1. WMoS4, ultrathin sheet: r²SCAN unit-cell parameter a 5.515 Å, unit cell dimension b 6.369 Å, nearest-neighbor distance averaged over all atoms 2.405 Å, thickness between the outermost atoms 3.113 Å
2. CsBiCl6 (R-3m): HSE unit-cell parameter a 7.185 Å, lattice parameter c 19.57 Å, crystal density 3.157 g/cm3, nearest-neighbor distance averaged over all atoms 2.670 Å
3. TaNb2BiO10 (Cm), pressure: 8 GPa: GGA-PBEsol unit-cell parameter a 7.566 Å, unit cell dimension b 7.359 Å, lattice parameter c 7.355 Å, crystal density 6.973 g/cm3, nearest-neighbor distance averaged over all atoms 1.914 Å, average Bi-site bond length (6 nearest neighbors) 2.074 Å
4. V5Ge (Cmmm): r²SCAN unit-cell parameter a 4.135 Å, unit cell dimension b 12.32 Å, lattice parameter c 3.146 Å, crystal density 6.784 g/cm3, nearest-neighbor distance averaged over all atoms 2.560 Å
5. Mg3Cd2HgTe6 (Cm), +1.5% uniaxial strain along [100]: HSE unit-cell parameter a 17.29 Å, unit cell dimension b 4.593 Å, lattice parameter c 10.89 Å, crystal density 5.041 g/cm3, nearest-neighbor distance averaged over all atoms 2.812 Å, minimum first-shell coordination distance d_min of Te 2.794 Å
6. Sb (Im-3m): r²SCAN unit-cell parameter a 3.773 Å, crystal density 7.529 g/cm3, nearest-neighbor distance averaged over all atoms 3.267 Å, minimum first-shell coordination distance d_min of Sb 3.267 Å, longest center-to-vertex distance in the Sb coordination polyhedron 3.267 Å [experiment: Sb (hexagonal, R-3m): density = 6.684 g/cm³ (298 K)]
7. PbSiC2 (Pmm2): r2SCAN+rVV10 unit-cell parameter a 2.671 Å, unit cell dimension b 3.138 Å, lattice parameter c 7.482 Å, crystal density 6.867 g/cm3, nearest-neighbor distance averaged over all atoms 1.889 Å, minimum first-shell coordination distance d_min of Pb 2.520 Å
8. WCoSi (F-43m): r²SCAN unit-cell parameter a 5.520 Å, crystal density 10.69 g/cm3, nearest-neighbor distance averaged over all atoms 2.390 Å
9. BaAg2GeSe3S (Cm), ε_biax = +1.5% in the (010) plane: r²SCAN unit-cell parameter a 8.482 Å, unit cell dimension b 9.920 Å, lattice parameter c 6.566 Å, crystal density 5.430 g/cm3, nearest-neighbor distance averaged over all atoms 2.509 Å, minimum first-shell coordination distance d_min of Ag 2.593 Å
10. Zr2Ta3NbN2 (P4mm), ε_biax = +1.6% in the (001) plane: r²SCAN unit-cell parameter a 3.375 Å, lattice parameter c 11.00 Å, crystal density 11.22 g/cm3, nearest-neighbor distance averaged over all atoms 2.295 Å, minimum first-shell coordination distance d_min of Nb 2.812 Å, longest center-to-vertex distance in the Nb coordination polyhedron 2.898 Å
11. cadmium selenide (R3m): r²SCAN unit-cell parameter a 4.342 Å, lattice parameter c 31.88 Å, crystal density 5.494 g/cm3, nearest-neighbor distance averaged over all atoms 2.658 Å [experiment: CdSe (cadmoselite, wurtzite type, P63mc): density = 5.66 g/cm³ (X-ray density)]
12. Cd5SSeTe3 (Cm), ε_biax = +4.5% in the (001) plane: HSE unit-cell parameter a 24.43 Å, unit cell dimension b 4.685 Å, lattice parameter c 5.912 Å, crystal density 5.375 g/cm3, nearest-neighbor distance averaged over all atoms 2.715 Å, minimum first-shell coordination distance d_min of Cd 2.584 Å
13. AuSn2Sb3 (Cc): r²SCAN unit-cell parameter a 7.921 Å, unit cell dimension b 13.75 Å, lattice parameter c 7.913 Å, crystal density 6.541 g/cm3, nearest-neighbor distance averaged over all atoms 2.730 Å, β (conventional cell) 109.6 °
14. Ga3BN2Sb2 (Pm): r2SCAN+D3(BJ) unit-cell parameter a 5.068 Å, unit cell dimension b 2.841 Å, lattice parameter c 9.367 Å, crystal density 6.068 g/cm3, nearest-neighbor distance averaged over all atoms 2.019 Å, β (conventional cell) 94.14 °
15. Yb4As2O (I4/mmm): HSE unit-cell parameter a 4.475 Å, lattice parameter c 15.20 Å, crystal density 9.364 g/cm3, nearest-neighbor distance averaged over all atoms 2.536 Å [experiment: a = 4.562, c = 15.44 Å]
16. Ti5Ru6 (Immm), ε_biax = -2% in the (100) plane: r²SCAN unit-cell parameter a 4.368 Å, unit cell dimension b 5.952 Å, lattice parameter c 12.50 Å, crystal density 8.643 g/cm3, nearest-neighbor distance averaged over all atoms 2.546 Å, minimum first-shell coordination distance d_min of Ru 2.517 Å
17. MnRh2In (P4/mmm), +1% biaxial strain in the (001) plane: r²SCAN unit-cell parameter a 3.162 Å, lattice parameter c 6.164 Å, crystal density 10.12 g/cm3, nearest-neighbor distance averaged over all atoms 2.698 Å, minimum first-shell coordination distance d_min of In 2.752 Å, longest center-to-vertex distance in the In coordination polyhedron 3.162 Å
18. LaZnHfAs3 (P21/m), +2.4% uniaxial deformation along [001]: r²SCAN unit-cell parameter a 7.962 Å, unit cell dimension b 3.963 Å, lattice parameter c 9.144 Å, crystal density 7.271 g/cm3, nearest-neighbor distance averaged over all atoms 2.649 Å, minimum first-shell coordination distance d_min of La 3.011 Å
19. Mn3Fe2Ni2 (Imm2), pressure: 20 GPa: GGA-PBEsol (remark: doubtful) unit-cell parameter a 2.352 Å, unit cell dimension b 3.453 Å, lattice parameter c 16.63 Å, crystal density 9.689 g/cm3, nearest-neighbor distance averaged over all atoms 2.351 Å, minimum first-shell coordination distance d_min of Ni 2.350 Å
20. Na2MnSiSe4 (P-4): r²SCAN unit-cell parameter a 6.670 Å, lattice parameter c 9.525 Å, crystal density 3.487 g/cm3, nearest-neighbor distance averaged over all atoms 2.473 Å
21. Zn4InPbSi2As8 (Amm2), -1% uniaxial deformation along [010]: r²SCAN unit-cell parameter a 8.119 Å, unit cell dimension b 8.056 Å, lattice parameter c 11.46 Å, crystal density 5.489 g/cm3, nearest-neighbor distance averaged over all atoms 2.421 Å, minimum first-shell coordination distance d_min of In 2.630 Å
22. PdAu (R-3m): r²SCAN unit-cell parameter a 2.850 Å, lattice parameter c 13.86 Å, crystal density 15.50 g/cm3, nearest-neighbor distance averaged over all atoms 2.836 Å
23. TiSiGe (P2/c), ε_biax = -3% in the (010) plane: r²SCAN unit-cell parameter a 4.729 Å, unit cell dimension b 8.736 Å, lattice parameter c 4.725 Å, crystal density 5.809 g/cm3, nearest-neighbor distance averaged over all atoms 2.537 Å, minimum first-shell coordination distance d_min of Ti 2.543 Å
24. ZrV2CrC4 (R3m): GGA-PBEsol unit-cell parameter a 3.014 Å, lattice parameter c 29.12 Å, crystal density 6.372 g/cm3, nearest-neighbor distance averaged over all atoms 2.095 Å